{"formula": "CsCl-type LaMg", "xc": "SCAN", "volume per atom [Å3/atom]": 31.1, "observed": "volume 31.17 Å³/atom (diffraction)"}
{"formula": "KZn4(BO3)3", "sg": "P2/c, monoclinic", "xc": "rev-vdW-DF2", "volume per atom [Å3/atom]": 12.7, "observed": "volume 12.70 Å³/atom (diffraction)"}
{"formula": "corundum-type V2O3", "sg": "R-3c", "xc": "r2SCAN", "volume per atom [Å3/atom]": 9.9, "observed": "volume 9.88 Å³/atom (diffraction)"}
{"formula": "BiCuOSe", "sg": "P4/nmm", "xc": "PBE+D3", "volume per atom [Å3/atom]": 17.0}
{"formula": "CsCl-type ScAl", "xc": "revTPSS", "volume per atom [Å3/atom]": 18.9}
{"formula": "LBO (lithium triborate)", "xc": "MACE-MPA-0 (a learned potential that was trained on PBE), at its own relaxed structure and not DFT's", "volume per atom [Å3/atom]": 9.3, "observed": "volume 8.90 Å³/atom (293 K, diffraction)"}
{"formula": "lithium metasilicate (Li2SiO3)", "sg": "Cmc2_1, orthorhombic", "xc": "PBE+D3", "volume per atom [Å3/atom]": 9.7, "observed": "volume 9.83 Å³/atom (298 K, diffraction)"}
{"formula": "Mn2ZnAs2", "sg": "P-3m1", "xc": "r²SCAN+D3", "remark": "D3 may have made this false", "volume per atom [Å3/atom]": 19.4, "observed": "volume 19.13 Å³/atom (diffraction)"}
{"formula": "antiferroelectric orthorhombic sodium niobate", "sg": "Pbcm, orthorhombic", "xc": "HSE06+D3", "volume per atom [Å3/atom]": 11.5, "observed": "volume 11.88 Å³/atom (diffraction)"}
{"formula": "rock-salt cesium hydride", "xc": "PET-OMat (a learned potential that was trained on PBE), at its own relaxed structure and not DFT's", "volume per atom [Å3/atom]": 33.4, "observed": "volume 32.40 Å³/atom (diffraction)"}
{"formula": "CsDyZnTe3", "sg": "Cmcm", "xc": "AM05", "volume per atom [Å3/atom]": 36.2, "observed": "volume 35.46 Å³/atom (153 K, diffraction)"}
{"formula": "FeBr2", "sg": "P-3m1", "xc": "r²SCAN+D4", "volume per atom [Å3/atom]": 25.3, "observed": "volume 25.63 Å³/atom (293 K, diffraction)"}
{"formula": "thorium dioxide (ThO2)", "sg": "Fm-3m, cubic", "xc": "PET-OMATPES (a learned potential that was trained on r²SCAN), at its own relaxed structure and not DFT's", "volume per atom [Å3/atom]": 14.6, "observed": "volume 14.63 Å³/atom (diffraction)"}
{"formula": "cubic Laves phase LaIr2", "xc": "r2SCAN", "volume per atom [Å3/atom]": 19.0, "observed": "volume 18.92 Å³/atom (diffraction)"}
{"formula": "lithium hydroxide (LiOH)", "sg": "P4/nmm, tetragonal", "xc": "r²SCAN+D4", "volume per atom [Å3/atom]": 8.6, "observed": "volume 9.08 Å³/atom (diffraction)"}
{"formula": "tungsten oxytetrafluoride (WOF4)", "sg": "P-1, triclinic", "xc": "BLYP", "remark": "it relaxed far from the starting structure", "volume per atom [Å3/atom]": 66.1, "observed": "WOF4 (C2/m): volume 14.86 Å³/atom (diffraction)"}
{"formula": "CrB-type niobium monoboride", "xc": "r²SCAN+D4", "volume per atom [Å3/atom]": 11.3, "observed": "volume 11.39 Å³/atom (diffraction)"}
{"formula": "MgCr2O4", "sg": "Cmcm", "xc": "r²SCAN+U", "volume per atom [Å3/atom]": 9.4, "observed": "MgCr2O4 (Fd-3m): volume 10.33 Å³/atom (diffraction)"}
{"formula": "Tl3VS4", "sg": "I-43m", "xc": "r²SCAN+D3", "volume per atom [Å3/atom]": 26.5, "observed": "volume 26.41 Å³/atom (diffraction)"}
{"formula": "calcium tungstate (CaWO4)", "sg": "I4_1/a, tetragonal", "xc": "RPBE", "volume per atom [Å3/atom]": 14.2, "observed": "volume 13.03 Å³/atom (diffraction)"}
{"formula": "bismoclite (bismuth oxychloride)", "xc": "vdW-DF2", "volume per atom [Å3/atom]": 20.8, "observed": "volume 18.59 Å³/atom (diffraction)"}
{"formula": "NaSb", "sg": "P21/c", "xc": "vdW-DF-cx", "volume per atom [Å3/atom]": 29.7, "observed": "volume 29.80 Å³/atom (diffraction)"}
{"formula": "delta′-LiAl3", "xc": "HSE06", "volume per atom [Å3/atom]": 16.2}
{"formula": "half-Heusler titanium nickel tin", "xc": "BLYP", "volume per atom [Å3/atom]": 18.3, "observed": "volume 17.47 Å³/atom (diffraction)"}
{"formula": "CsPbI2Br", "sg": "Pnma, orthorhombic", "xc": "HSE06", "volume per atom [Å3/atom]": 46.2, "observed": "CsPbI2Br (P21/m): volume 48.16 Å³/atom (295 K, diffraction)"}
{"formula": "RhPb", "sg": "P6/mmm, hexagonal", "xc": "optB88-vdW", "volume per atom [Å3/atom]": 21.6, "observed": "volume 20.61 Å³/atom (diffraction)"}
{"formula": "alpha-SnS", "sg": "Pnma", "xc": "PET-MAD (a learned potential that was trained on r²SCAN), at its own relaxed structure and not DFT's", "volume per atom [Å3/atom]": 25.3, "observed": "volume 24.31 Å³/atom (diffraction)"}
{"formula": "o-lithium borohydride", "xc": "PBEsol", "volume per atom [Å3/atom]": 8.3}
{"formula": "neighborite (sodium magnesium fluoride)", "xc": "BEEF-vdW", "volume per atom [Å3/atom]": 12.0, "observed": "volume 11.21 Å³/atom (200 K, diffraction)"}
{"formula": "CrB-type PrNi", "xc": "PBEsol", "volume per atom [Å3/atom]": 21.4, "observed": "volume 22.06 Å³/atom (diffraction)"}
{"formula": "AlV4S8", "sg": "F-43m, cubic", "xc": "rVV10", "volume per atom [Å3/atom]": 17.6}
{"formula": "skutterudite rhodium triantimonide", "xc": "optB86b-vdW", "volume per atom [Å3/atom]": 25.3, "observed": "volume 24.59 Å³/atom (diffraction)"}